{"formula": "Th2Zn17-type Y2Co17", "case": "(11-23)-oriented surface", "xc": "r2SCAN", "surface formation energy [J/m2]": 2.2}
{"formula": "La4AgTe3", "sg": "P2/c", "xc": "r2SCAN", "total magnetic moment per atom [μB per atom]": 0.0}
{"formula": "Ba4Pt", "sg": "P2/m", "xc": "r2SCAN", "cell volume per atom [Å³/atom]": 54}
{"formula": "Ba3Sc(BO3)3", "sg": "R-3", "xc": "r2SCAN", "mass density [g/cm3]": 4.79, "energy relative to competing phases [meV per atom]": -33, "crystal binding energy relative to isolated atoms [eV atom⁻¹]": 6.54}
{"formula": "ThSi2-type yttrium disilicide", "sg": "I4_1/amd", "xc": "r2SCAN", "bulk modulus K [GPa]": 91}
{"formula": "BiScS3", "sg": "Pnma", "case": "against: Si", "xc": "G₀W₀@r²SCAN", "calculated G0W0 band gap [eV]": 2.37}
{"formula": "CuSiAsTe", "sg": "R3m", "xc": "RPBE", "RPBE adsorption energy of CO [eV]": -0.55}
{"formula": "PbMg7Cd4Zn4S16", "sg": "I-4", "xc": "r²SCANh", "calculated fundamental gap including spin–orbit effects [eV]": 1.97, "mass density [g/cm3]": 3.60, "energy relative to competing phases [meV per atom]": 54}
{"formula": "AgMg2InTe4", "sg": "I-42m", "xc": "HSE06", "cell volume per atom [Å³/atom]": 34}
{"formula": "SrPd2Ga3", "sg": "Cmcm", "xc": "r2SCAN", "shear elastic modulus [GPa]": 25, "E [GPa]": 68}
{"formula": "Ag8Hg8FeSb7Se16", "sg": "P1", "xc": "r²SCAN+rVV10", "maximum local magnetic moment [μ_B]": 3.59, "μ_0M_s [T]": 0.00, "magnitude of the spin polarisation P at the Fermi energy [%]": 0.00, "min(E_non-FM) − EFM [meV per magnetic atom]": -11}
{"formula": "Sc2Hf3N4", "sg": "P-3m1", "xc": "r2SCAN", "ΔEf [eV atom⁻¹]": -1.8}
{"formula": "Sr3Ga4O9", "sg": "P-1", "xc": "r2SCAN", "mass density [g/cm3]": 4.70, "energy relative to competing phases [meV per atom]": -9, "crystal binding energy relative to isolated atoms [eV atom⁻¹]": 5.19}
{"formula": "Gd7GaMo12O48", "sg": "Cm", "xc": "r2SCAN", "remark": "the magnetic order is undecided", "total magnetic moment per atom [μB per atom]": 0.1}
{"formula": "kesterite Ag2ZnGeS4", "sg": "I-4", "xc": "r2SCAN", "mass density [g/cm3]": 4.66, "energy relative to competing phases [meV per atom]": -14, "crystal binding energy relative to isolated atoms [eV atom⁻¹]": 3.35, "observed": "Ag2ZnGeS4 (tetragonal): density 4.6799 g/cm³ (calculated from X-ray cell)"}
{"formula": "ScWSi", "sg": "Pnma", "xc": "r2SCAN", "γ (most stable face and termination) [J/m2]": 1.69}
{"formula": "SrPt2In5", "sg": "Immm", "case": "H interstitial defect (H_i)", "xc": "r2SCAN", "remark": "in a cell of 16 atoms", "H–host binding energy for a single guest atom [eV]": -0.07, "ΔV_rel(H_i) [Å³]": 2.6}
{"formula": "In2TeSe4", "sg": "I4/m", "case": "Sn on Te's site", "xc": "the study of a defect (r²SCAN+rVV10, against HSE06's band edges)", "E_f(defect) at EF = (EV + EC)/2 for the most favorable chemical potentials [eV]": 0.75}
{"formula": "LiMg6ScO8", "sg": "Fm-3m", "case": "(210)-oriented surface", "xc": "r2SCAN", "surface formation energy [J/m2]": 1.7}
{"formula": "PtGaO4", "sg": "Cmmm", "xc": "r2SCAN", "bulk modulus K [GPa]": 214}
{"formula": "MgGaF5", "sg": "C2221", "xc": "HSE06", "calculated E_gap [eV]": 8.3}
{"formula": "CaTe2O5", "sg": "P2_1/c", "xc": "r²SCAN for the defects, against the other code's G0W0 band edges", "p-type pinning level above the G0W0 valence band edge [eV]": 2.08, "depth of the n-type pinning level below the G₀W₀ quasiparticle CBM [eV]": 1.30}
{"formula": "Zn4TeSe2S", "sg": "I-42m", "xc": "HSE06", "calculated smallest direct gap [eV]": 2.33, "calculated fundamental gap including spin–orbit effects [eV]": 2.19, "mass density [g/cm3]": 5.09, "energy relative to competing phases [meV per atom]": 22}
{"formula": "low-cristobalite gallium(III) phosphate", "xc": "SCAN", "mass density [g/cm3]": 3.32, "observed": "density 3.26 g/cm³ (orthorhombic (pseudotetragonal), metastable modification, X-ray density)"}
{"formula": "Ni8GeSi7", "sg": "P-1", "case": "Cl interstitial defect (Cl_i)", "xc": "r2SCAN", "ΔV_rel(Cl_i) [Å³]": 25.6, "change in total magnetic moment of the cell on adding one Cl atom [μ_B]": 0.00}
{"formula": "Nb6Pd7", "sg": "R-3m", "case": "treated as non-magnetic", "xc": "r2SCAN", "calculated E_gap [eV]": 0.0}
{"formula": "defect chalcopyrite mercury indium selenide", "xc": "r²SCAN+rVV10", "calculated E_gap [eV]": 1.0, "observed": "band gap 1.58 eV (experimental column of Table 2)"}
{"formula": "NaPt2Ga4", "sg": "Pnma", "case": "(201)-oriented surface", "xc": "r2SCAN", "work function Φ [eV]": 3.7}
{"formula": "ferric fluoride", "sg": "Fd-3m", "xc": "r²SCAN+U", "mass density [g/cm3]": 2.69, "energy relative to competing phases [meV per atom]": 31, "observed": "FeF3 (hexagonal): density 3.52 g/cm³"}
{"formula": "InZr2S4", "sg": "P2/m", "xc": "r2SCAN", "mass density [g/cm3]": 3.92, "energy relative to competing phases [meV per atom]": 21, "crystal binding energy relative to isolated atoms [eV atom⁻¹]": 5.17, "density of states at the Fermi energy [per eV per atom]": 0.36}
{"formula": "CuAu6In2", "sg": "P4_2/mnm", "xc": "r2SCAN", "mass density [g/cm3]": 15.44, "energy relative to competing phases [meV per atom]": 23, "crystal binding energy relative to isolated atoms [eV atom⁻¹]": 3.36, "density of states at the Fermi energy [per eV per atom]": 0.24}
{"formula": "Hf4NbC5", "sg": "I4/mmm", "xc": "r2SCAN", "E_surf for the lowest-energy termination of the most easily formed face in the C-rich limit [J/m2]": 1.70, "WF of the most easily formed facet in its most stable termination at the carbon-rich chemical potential limit [eV]": 3.67}